Calculations on CaCdBr2 [R-3m, #166] with r2SCAN yield a harmonic mean of the directional hole effective masses of 0.751 m₀.
Calculations on Au2In2BiSb [P-4m2, #115] (+3% biaxial strain in the (001) plane) with LDA yield a theoretical bandgap energy of 0.00 eV.
Calculations on Sr5SeS3Te [Cm, #8] with PBEsol yield a static dielectric constant κ of 12.9.
Calculations on K2NaInI4 [P2/m, #10] (-0.75% uniaxial strain along [010]) with PET-OMAD-S (machine-learned potential) yield a volume of 39.7 Å^3/atom.
Calculations on Rh3NiAl4 [P4/mmm, #123] with HSE06 yield a theoretical bandgap energy of 0.00 eV.
With PET-OMat-S (machine-learned potential), we obtain for Ti5MoSb2 [P-4m2, #115] a c44 of 39.54 GPa, a νH of 0.331, a longitudinal wave speed cL in a polycrystal of 5.297 km s⁻¹, a polycrystalline shear wave velocity of 2.660 km s⁻¹ and a θD^el of 343.1 K.
Calculations on RhAg4 [I4/m, #87] (+2.4% uniaxial strain along [001], other dimensions held) with PET-OMat-S (machine-learned potential) (remark: without LO-TO splitting) yield a maximum zone-center phonon frequency (no LO-TO splitting) of 156 cm-1.
Calculations on IrRhPt4Al4 [C2/m, #12] with r2SCAN yield an average distance from Rh to its 6 nearest neighbors of 2.540 Å and an average distance from Ir to its 6 nearest neighbors of 2.543 Å.
Calculations on cubic perovskite BaFeO3 (-1.2% biaxial strain in the (111) plane) with HISS yield a total magnetic moment per atom of 0.80 μB per atom. Experimentally, unstrained BaFeO3 (cubic perovskite, Pm-3m) has a saturation moment per atom of 0.7 μB (powder, in a saturating field, magnetisation).
Calculations on CuZn2Al [I-4m2] with HSE06 yield an incompressibility of 88 GPa.
With MACE-MPA-0 (machine-learned potential), we obtain for LuSb2O4Cl [P4/mmm] a lowest zone-centre optic mode frequency (negative when imaginary) of 72.49 cm-1.
With LDA, we obtain for Mg2SiO4 (dimagnesium silicate) [I-42d, #122] (remark: doubtful: it includes the strain energy of another functional's geometry) a formation energy from the elements of -3.07 eV per atom. Measurements on Mg2SiO4 (Pnma) find a formation enthalpy of -2174 kJ/mol (298 K).
Calculations on Mg2RuInGa2 [C2/m, #12] with r²SCAN+rVV10 (remark: doubtful: the cell and its end members may not have kept one structure) yield a mixing enthalpy with respect to R-3m Mg2RuGa3 and R-3m Mg2RuIn3 of 23.57 meV/atom.
With rVV10, we obtain for Y4Se3SCl4 [Fmm2, #42] (+2.25% shear strain between [100] and [001]) a lowest zone-centre optic mode frequency (negative when imaginary) of 58.89 cm-1.
Calculations on Na3HgF6 [R3, #146] (at 8 GPa) with BLYP (remark: doubtful: the average over energy may be far from the value at the Fermi level itself, and can even change the other way) yield a density of states within about 0.2 eV of the Fermi energy of 0.994 states/eV per atom.
With PET-OMat-S (machine-learned potential), we obtain for CoCrF6 [R-3, #148] (on the lattice of CoWF6) a lowest zone-centre optic mode frequency (negative when imaginary) of -44.02 cm-1.